DFT results

- Sr2BaBN3 (space group P4/mmm, No. 123): r2SCAN formation energy -1.1 eV per atom
- TaSiTe (space group P4/nmm): HSEsol density of states within about 0.4 eV of the Fermi level 0.354 states/eV per atom
- Ti2CuAl3 (space group R-3m): vdW-DF-cx magnetic moment 0.1 μB per atom
- tetragonal yttrium disilicide, +1.5% biaxial strain parallel to (001): HISS calculated band gap 0.0 eV; vs experiment: unstrained YSi2 (phase not stated): band gap 0 eV (metallic, no gap)
- LaFClI (space group R3m, No. 160), +1.5% biaxial strain parallel to (0001): rVV10 lowest optical phonon at the zone centre (negative if imaginary) 75.32 cm⁻¹
- YCuRh2C (space group P4/mmm, No. 123): r2SCAN+D3(BJ)-ATM volume 14 Å³ per atom
- MoPt (space group P4/nmm, No. 129): HSE06 density of states within about 0.2 eV of the Fermi level 0.457 states/eV per atom, mean Fermi velocity 7.098 10⁵ m/s
- lead chloride (space group P21/m, No. 11), +0.5% biaxial strain parallel to (100): SevenNet-l3i5 (machine-learned potential) volume 31 Å³ per atom; vs experiment: unstrained PbCl2 (Pnma): volume 25.91 Å³/atom (diffraction)
- cubic barium disilicide, (111)-plane biaxial strain: +2%, cell clamped out of plane: HSE06 mean distance to the nearest neighbour 2.781 Å, shortest distance from Si to its first shell of neighbours 2.461 Å, longest distance from Si to its first shell of neighbours 2.490 Å
- Sc3As2S (space group Immm, No. 71), -2% biaxial strain parallel to (100): rSCAN (remark: doubtful: the average over energy may be far from the value at the Fermi level itself, and can even change the other way) density of states within about 0.2 eV of the Fermi level 0.286 states/eV per atom
- Rh3In (space group I4/mmm): r2SCAN+rVV10 volume 15 Å³ per atom
- Cd4Hg2STe5 (space group P3m1), -1% biaxial strain in the (0001) plane: PBEsol lowest optical phonon at the zone centre (negative if imaginary) 15.36 cm⁻¹
- Y3PdAg2 (space group P4/mmm, No. 123): mBEEF formation energy -0.6 eV per atom
- ScAgSSe (space group Cm, No. 8): PBEsol volume 20 Å³ per atom
- CdZn4Te5 (space group R3m): Stillinger-Weber (force field) (remark: without LO-TO splitting) highest zone-center phonon 275 cm⁻¹
- TaCr2Mn (space group F-43m, No. 216): AM05 density of states within about 0.2 eV of the Fermi level 0.699 states/eV per atom, mean Fermi velocity 2.377 10⁵ m/s